Calculated properties

ScAg3As2O8 (space group C2/m), at 2 GPa | GGA-PBEsol | atomic volume 12.9 Å^3/atom
YSc3O8 (space group Cm), -1.6% biaxial strain in the (010) plane | r²SCAN0 | computed bandgap 6.50 eV
Ga5AlAs4N2 (space group P3m1) | revTPSS | electronic density of states near the Fermi level (within about 0.4 eV) 0.085 states/eV per atom
HfSi3C4 (space group P-4m2) | evGW@r²SCAN | computed direct band gap 1.724 eV
RhIn2 (space group I4/mcm) | LDA | electronic density of states near the Fermi level (within about 0.4 eV) 0.482 states/eV per atom
Y2Pt3PdAl2 (space group P3m1) | PET-OMAD-S (machine-learned potential) | G_VRH 46.07 GPa | Hill-averaged Young's modulus 123.2 GPa | C11 197.0 GPa | C12 113.3 GPa | C13 86.28 GPa | C33 173.6 GPa
K6OTe2 (space group Fm-3m) | N12 | directional harmonic mean hole mass ⟨1/mh*⟩⁻¹ 0.684 m0
Ta3NbCo4Ge4 (space group P-43m) | SG4 | atomic volume 15.0 Å^3/atom
Mo2S2SeTe (space group P3m1) | rVV10 | computed bandgap 0.00 eV
yttrium antimonide (YSb) (space group P63/mmc) | HSE06 (remark: doubtful: it includes the strain energy of another functional's geometry) | formation energy per atom -1.19 eV/atom; vs experiment: YSb (Fm-3m): formation enthalpy = -249.3 kJ/mol, or -1.292 eV/atom (powder, high-temperature direct synthesis calorimetry)
W2MnSe4Te2 (space group P3m1) | r²SCAN+rVV10 (remark: not the ground state) | computed bandgap 0.00 eV
Cd4S3Se (space group I4/mmm), +2% uniaxial strain along [100] | r²SCAN | c 10.96 Å | volumetric mass density 6.132 g/cm³ | average nearest-neighbor distance ⟨dNN⟩ 2.713 Å | shortest Cd–neighbor distance in the first coordination shell 2.668 Å | first-shell Cd bond distance (max.) 2.815 Å | ⟨ε⊥⟩ -0.529 %